{"compound": "Mn6NbTa2V3", "space_group": "Cmmm, no. 65", "method": "r2SCAN", "lattice parameter a [Å]": 4.178, "length of lattice vector b [Å]": 12.56, "c-axis length [Å]": 5.914, "theoretical density [g cm⁻³]": 10.03, "mean NN distance [Å]": 2.538, "shortest center-to-vertex distance in the V coordination polyhedron [Å]": 2.515}
{"compound": "BiNa2SeTe3Y", "space_group": "Pm, no. 6", "method": "r2SCAN", "volume per atom [Å³/atom]": 31.0}
{"compound": "F4ORb2STe", "space_group": "Cm, no. 8", "method": "PBEsol", "me* [mₑ]": 0.89}
{"compound": "Au3Pt", "space_group": "P4/mmm, no. 123", "system": "keeping the NiAu3 lattice", "method": "EAM (force field)", "lowest optical-branch frequency at the BZ center (negative for an imaginary mode) [1/cm]": 73.16}
{"compound": "Ni4RhTa", "space_group": "F-43m, no. 216", "system": "(001) in-plane biaxial strain of +1.5%, no out-of-plane cell relaxation", "method": "r2SCAN+rVV10", "near-Fermi-level density of states (DOS, window half-width ≈ 0.2 eV) [states/eV per atom]": 1.060, "strain energy [meV per atom]": 9.956, "mean in-plane stress σ∥ (positive = tensile) [GPa]": 8.493}
{"compound": "silver tetraiodozincate (Ag2ZnI4)", "space_group": "P-42m, no. 111", "method": "optB88-vdW", "calculated direct band gap [eV]": 1.782}
{"compound": "Cd4Zn3S6Se", "space_group": "R3m", "system": "-0.5% biaxial strain in the (0001) plane", "method": "r2SCAN", "volume per atom [Å³/atom]": 23.1}
{"compound": "Ag3Pt", "space_group": "Pm-3m, no. 221", "system": "(111) in-plane biaxial strain of +2%, no out-of-plane cell relaxation", "method": "LDA (VWN)", "near-Fermi-level density of states (DOS, window half-width ≈ 0.2 eV) [states/eV per atom]": 0.327, "⟨vF⟩ [10⁵ m/s]": 8.646}
{"compound": "V2AgCu", "space_group": "P4mm", "method": "r2SCAN", "ab-plane ρ × λ [10⁻¹⁶ Ω m²]": 7.022, "bulk resistivity × MFP, c direction [10⁻¹⁶ Ω m²]": 12.59}
{"compound": "O9W2Y2", "space_group": "P-1, no. 2", "method": "PBEsol", "lowest optical-branch frequency at the BZ center (negative for an imaginary mode) [1/cm]": 80.74, "average ε∞": 4.957, "orientationally averaged refractive index in the long-wavelength limit": 2.226}
{"compound": "strontium nickelate (SrNiO3)", "space_group": "Pm-3m, no. 221", "method": "PBEsol+U", "remark": "doubtful", "volume per atom [Å³/atom]": 10.9}
{"compound": "Ag5La", "space_group": "F-43m, no. 216", "method": "SCAN", "near-Fermi-level density of states (DOS, window half-width ≈ 0.2 eV) [states/eV per atom]": 0.552}
{"compound": "GeInMg2Sr", "space_group": "I4mm, no. 107", "method": "PET-OMAD-S (machine-learned potential)", "c44 [GPa]": 32.93, "isotropic Poisson ratio (VRH)": 0.232, "longitudinal wave speed cL in a polycrystal [km s⁻¹]": 4.234, "S-wave velocity of the polycrystalline material [km s⁻¹]": 2.501, "Debye temperature from elastic constants [K]": 282.4}
{"compound": "AsCdLi", "space_group": "P6_3mc, no. 186", "method": "TASK", "me* [mₑ]": 0.07}
{"compound": "Y2O3", "space_group": "P63/mmc", "method": "MS-PBEl", "volume per atom [Å³/atom]": 15.5, "expt.": "Y2O3 (Ia-3): volume 15.07 Å³/atom (298 K, diffraction)"}
{"compound": "Ag3Cl2At", "space_group": "Imm2", "method": "r2SCAN", "me* [mₑ]": 0.22}
{"compound": "Al3Ni2Rh", "space_group": "P-3m1, no. 164", "method": "r2SCAN", "formation energy per atom [eV/atom]": -0.80}
{"compound": "silver sulfide (Ag2S)", "space_group": "Cmcm, no. 63", "method": "r2SCAN", "volume per atom [Å³/atom]": 20.4, "expt.": "Ag2S (P21/c): volume 18.90 Å³/atom (diffraction)"}
{"compound": "GaAl3N4", "space_group": "C2/m", "method": "PET-OMat-S (machine-learned potential)", "directionally averaged lattice thermal conductivity κL at 300 K [W/mK]": 18.69, "directionally averaged lattice thermal conductivity at 300 K without isotope scattering [W/mK]": 18.79}
{"compound": "AgAs2Ga3Te2", "space_group": "P-4m2, no. 115", "method": "MS2", "calculated E_gap [eV]": 0.15}
{"compound": "Ba2Au", "space_group": "P-3m1", "method": "PBEsol", "volume per atom [Å³/atom]": 47.1}
{"compound": "CSiTa2", "space_group": "Immm, no. 71", "method": "PBEsol", "remark": "without LO-TO splitting", "highest-frequency Γ mode without LO–TO splitting [1/cm]": 773}
{"compound": "ferroelectric lithium tantalate", "system": "-0.8% (10-10) biaxial strain", "method": "PET-MAD-S 1.6 (machine-learned potential)", "volume per atom [Å³/atom]": 10.4, "expt.": "unstrained LiTaO3 (R3c): volume 10.56 Å³/atom (diffraction)"}
{"compound": "Rb2Ag2ThS4", "space_group": "C2/m", "system": "on the lattice of K2Ag2ThS4", "method": "r2SCAN", "lowest optical-branch frequency at the BZ center (negative for an imaginary mode) [1/cm]": 62.12, "average ε∞": 5.050, "orientationally averaged refractive index in the long-wavelength limit": 2.247}
{"compound": "BrClMgO2Sr2", "space_group": "I4mm, no. 107", "method": "MS1", "formation energy per atom [eV/atom]": -2.67}
{"compound": "Zn3Al", "space_group": "P-1", "method": "vdW-DF-cx", "remark": "doubtful: it relaxed to a cell whose proportions differ from the given one's by over 8%", "near-Fermi-level density of states (DOS, window half-width ≈ 0.4 eV) [states/eV per atom]": 0.283}
{"compound": "K2MgGeS4", "space_group": "I-42m", "method": "MACE-MPA-0 (machine-learned potential)", "G_VRH [GPa]": 14.28, "polycrystalline Young's modulus (Hill) [GPa]": 36.40, "c11 [GPa]": 45.03, "c12 [GPa]": 15.61, "c13 [GPa]": 9.97, "c33 [GPa]": 88.01}
{"compound": "HgNa2P2Rb2", "space_group": "R-3m, no. 166", "method": "PBEsol", "G_VRH [GPa]": 4.93, "polycrystalline Young's modulus (Hill) [GPa]": 13.57, "c11 [GPa]": 29.31, "c12 [GPa]": 9.99, "c13 [GPa]": 11.79}
{"compound": "Zn2Al", "space_group": "Fm-3m", "method": "r2SCAN", "theoretical density [g cm⁻³]": 4.947, "mean NN distance [Å]": 2.581, "lattice parameter a [Å]": 5.961, "⟨d⟩ from the Zn site to its 4 NNs [Å]": 2.581}
{"compound": "CdZn6Se7", "space_group": "R3m", "method": "PET-OMAD-S (machine-learned potential)", "c44 [GPa]": 22.05, "isotropic Poisson ratio (VRH)": 0.315, "longitudinal wave speed cL in a polycrystal [km s⁻¹]": 4.170, "S-wave velocity of the polycrystalline material [km s⁻¹]": 2.169, "Debye temperature from elastic constants [K]": 253.6}
{"compound": "tantalum pentoxide (Ta2O5)", "space_group": "Cmmm, no. 65", "system": "[001]–[100] shear strain: +3%", "method": "HSE06", "calculated E_gap [eV]": 3.67, "expt.": "unstrained Ta2O5 (phase not stated): band gap 4.2 eV (300 K)"}
{"compound": "C7Si4Ti3", "space_group": "R3m, no. 160", "method": "SevenNet-0 (machine-learned potential)", "G_VRH [GPa]": 51.88, "polycrystalline Young's modulus (Hill) [GPa]": 143.2, "c11 [GPa]": 311.2, "c12 [GPa]": 150.6, "c13 [GPa]": 130.2, "c33 [GPa]": 339.6}